r2SCAN+rVV10 gives FeAsS (P21/c) a bulk modulus of 157 GPa. In experiments on it, the bulk modulus is 123 GPa (powder, synchrotron X-ray diffraction in a diamond anvil cell to 28.2 GPa).

an independent-particle absorption spectrum (r2SCAN, shifted to G0W0's gap) predicts that zinc-blende CdTe (F-43m) has a maximum theoretical power conversion efficiency (PCE) of a solar absorber layer 30 nm thick of 7.45 %, a calculated absorption onset offset E_onset − E_g of 0.03 eV, an optical anisotropy Δn (589 nm) of 0.000 and an index of refraction n for 589 nm light of 2.94. Experiment gives it a refractive index of 2.84 (at 1000 nm, 295 K).

r2SCAN+rVV10 gives Sn4SiS6 (Cc) a density ρ of 3.94 g/cm^3, an energy above the lowest-energy combination of other phases of 110 meV/atom and an atomization energy per atom of 3.85 eV/atom.

DFT-r2SCAN predicts that LaIr2Zn2 (I4/mmm) has a formation enthalpy of -0.5 eV/atom.

Meep, on r2SCAN+U with the gap of HSE06 predicts that AlVO3 (R-3) has a wire-grid polarisation extinction ratio for 193 nm light of 10.1 dB and a wire-grid polarizer transmittance at 193 nm of 55 %.

HSE06+D3 predicts that Ag2GeTe2Se (Cmc21) has an atomic volume of 28 Å³/atom.

DFT-HSE06 predicts that NaGeSbO5 (C2/c) has a calculated energy band gap of 4.2 eV.

r2SCAN, of the electrons alone, at long wavelengths gives Pr3O4I (Cmcm) a n_max − n_min of 0.012 and a refraction index of 2.054.